Calculated properties

compound  symmetry  case  lab value  method  elastic Debye temperature θD [K]
Ni3Y  Pm-3m, no. 221  -  -  DFT (r2SCAN)  369.9
AlIn3PSb3  R3m  -  -  DFT (PBEsol)  227.9
fcc nickel  -  -  Debye temperature = 390 K (295 K)  optB86b-vdW  490.5
Ti2ZrPb3O9  P4mm, no. 99  -  -  DFT (PBE)  282.7
InAl2As3  I-4m2  -  -  DFT (PBEsol)  317.5
Heusler GaMnCo2  -  -  Debye temperature = 360 K (L21 full Heusler, single crystal, calorimetric, specific heat)  DFT (PBEsol)  486.1
HfNbO4  Cmmm  -  -  MACE-MPA-0 (machine-learned potential)  455.7
ordered Sn0.25Si0.75  P-4m2, no. 115  -  -  vdW-DF-cx  406.0
ScAlYLaO6  R3, no. 146  -  -  DFT (PBE)  498.2
sinoite (disilicon dinitride oxide)  -  -  -  DFT (PBE)  838.7
ScGa3O6  R3, no. 146  lattice parameters set to Ga3AlO6 values  -  DFT (r2SCAN)  662.4
AlGa2As3  I-4m2, no. 119  -  -  vdW-DF-cx  340.0
LiCrO2  C2/m  -  -  DFT (LDA)  718.4
FeAs2  Pnnm  -  Debye temperature = 510 K (single crystal, calorimetric, specific heat)  DFT (r2SCAN)  543.4
ordered NbAs0.5P0.5  P-6m2, no. 187  -  -  DFT (PBEsol)  513.1
MoNb  Pm-3m, no. 221  -  Nb0.5Mo0.5 (alloy, bcc, Im-3m): Debye temperature = 380 K (calorimetric)  PET-OMat-S (machine-learned potential)  321.1